In the lab, InP (P63mc) shows a band gap of 1.42 eV (nanostructure, 300 K, photoluminescence). Within TASK, WZ indium monophosphide is found to have a calculated band gap of 1.84 eV.

Within DFT-LDA, Rb2PoBr6 (I4/m) is found to have a calculated band gap of 2.23 eV.

Within r²SCAN+rVV10, CaFe2SiP (I4mm) is found to have a calculated band gap of 0.00 eV.

Within HLE16, SrB2PtO6 (R-3) (at a pressure of 8 GPa) is found to have a calculated band gap of 2.30 eV.

Within r²SCAN+SOC, cobalt distannide (CoSn2) (I4/mcm) (-1.2% [100] uniaxial strain) is found to have a calculated band gap of 0.00 eV.

ZnAl2SnP4 (I-42m) was studied in TASK, where its calculated band gap equals 1.81 eV.

Within rVV10, WSCl4 (P-1) is found to have a calculated band gap of 1.65 eV.

Within rev-vdW-DF2, Ir4NiSi2 (R-3m) (+1.5% biaxial strain in the (0001) plane) is found to have a calculated band gap of 0.00 eV.

In the lab, unstrained ZnS (2H, P63mc) shows a band gap of 3.91 eV (2 K, gap at Gamma). wurtzite zinc monosulfide (P63mc) (+2.4% [11-20] uniaxial strain, lateral dimensions fixed) was studied in HSE06 hybrid DFT, where its calculated band gap equals 3.17 eV.

Within sX-LDA, CsAuHgTe2 (Cmme) is found to have a calculated band gap of 1.38 eV.

Within HSE06 hybrid DFT, Ag2ZnSiS2Te2 (Fmm2) is found to have a calculated band gap of 0.69 eV.

AgH4MoNO4 (I-4) was studied in rVV10, where its calculated band gap equals 2.60 eV.

Within HSE06 hybrid DFT, Na2CdZrO4 (I-4) is found to have a calculated band gap of 4.11 eV.

ZrHfN2 (Pmmn) was studied in r²SCAN+D3(BJ), where its calculated band gap equals 0.00 eV.

Al3Au2Zn (P4/mmm) was studied in v2-sregTM, where its calculated band gap equals 0.00 eV.

Within LDA (VWN), Zr2AgCd (P4/mmm) is found to have a calculated band gap of 0.00 eV.

Within AM05, KNaMg2P2 (P4mm) is found to have a calculated band gap of 1.46 eV.

BiTeF (P63mc) was studied in HSE06 hybrid DFT, where its calculated band gap equals 1.79 eV.

Within HSE06 hybrid DFT, 2H-CuAlO2 (P63/mmc) (-4.5% uniaxial strain along [1-100], other dimensions held) is found to have a calculated band gap of 3.58 eV.

Experimentally, BaSnO3 (phase not stated) has a band gap of 2.99 eV (single crystal, 297 K, indirect, undoped, extrapolated absorption edge, optical absorption). Within DD-r²SCANH, barium metastannate (BaSnO3) (R-3) is found to have a calculated band gap of 5.67 eV.

ordered Rb0.5Na0.5ZnP (P-3m1) was studied in evGW0@PBEsol, where its calculated band gap equals 1.60 eV.

In2Ga2S3Se (P3m1) (at 1.5 GPa) was studied in r²SCAN50, where its calculated band gap equals 4.06 eV.

In experiments on Cd2ZnSe3 (alloy, P63mc) at ambient pressure, the band gap is 1.99 eV (295 K, photoluminescence). Cd2ZnSe3 (I-4m2) (at a pressure of 6 GPa) was studied in MS2, where its calculated band gap equals 1.22 eV.

Within B1WC, Mg2SiGeP4 (I-4) is found to have a calculated band gap of 2.09 eV.